Calculated properties

DFT-PBEsol predicts that CNNb4Si2 in P-3m1 has a bulk modulus of 223 GPa.

DFT-PBEsol predicts that A15 SnV3 in Pm-3n has a bulk modulus of 179 GPa.

DFT-PBEsol predicts that MoZrTiN3 in I4mm has a bulk modulus of 282 GPa.

PET-OMAD-S (machine-learned potential) gives nickeline (nickel arsenide) in P6_3/mmc (at 2 GPa) a bulk modulus of 151 GPa.

DFT-PBEsol gives wurtzite CdTe in P63mc a bulk modulus of 42 GPa. Experimentally, CdTe (zincblende, F-43m) has a bulk modulus of 42 GPa (powder, high-pressure XRD).

PET-OMAD-S (machine-learned potential) predicts that Ru4Sc3Ti in Im-3m has a bulk modulus of 156 GPa.

DFT-PBE gives body-centered cubic niobium metal a bulk modulus of 169 GPa. In the lab, it shows a bulk modulus of 170 GPa (bcc).

DFT-PBEsol gives antifluorite lithium sulphide (strained +1.5% in shear between [110] and [001]) a bulk modulus of 42 GPa. Experimentally, unstrained Li2S (Fm-3m) has a bulk modulus of 52 GPa.

DFT-PBEsol predicts that Ge2Si in I4_1/amd has a bulk modulus of 77 GPa.

PET-OMat-S (machine-learned potential) gives AgCu2Ni in I4/mmm a bulk modulus of 140 GPa.

DFT-PBEsol predicts that ZrSiC2 in P3m1 (+1.2% uniaxial strain along [11-20]) has a bulk modulus of 162 GPa.

DFT-PBEsol predicts that CsCl-type RuTi has a bulk modulus of 235 GPa.